First-principles data

Crystal, Space group, System, Method, Volume [Å³ per atom], measured
KLiCdO2, #156, -, DFT (PBEsol), 14.3, -
Mo2O2Br7Cl, P1, -, SevenNet-0+D3(BJ) (machine-learned potential), 24.1, -
CaRh3GaGe, #187, -, AM05, 16.9, -
CdZn3Se3Te, #8, -3% uniaxial strain along [001], MACE-MPA-0 (machine-learned potential), 26.5, -
K4SeSO6, #156, -, PET-MAD-S 1.6 (machine-learned potential), 18.3, -
SiO2 (silica), #182, -, r2SCAN meta-GGA, 15.7, SiO2 (P3221): volume = 12.57 Å³/atom (diffraction)
WAl2, #63, at 6 GPa, r2SCAN meta-GGA, 14.5, -
SiAsH, R3m, -, rev-vdW-DF2, 19.5, -
Al2Te2BrI, #8, -, r2SCAN+D3(BJ), 34.8, -
L12 VIr3, -, -, SCAN, 13.3, volume = 13.85 Å³/atom (diffraction)
Ba2SrIn3Sn3H3, #146, -, DFT (PBEsol), 24.9, -
CdGeN2 (cadmium germanium nitride), #160, -, r2SCAN+D3(BJ), 13.5, -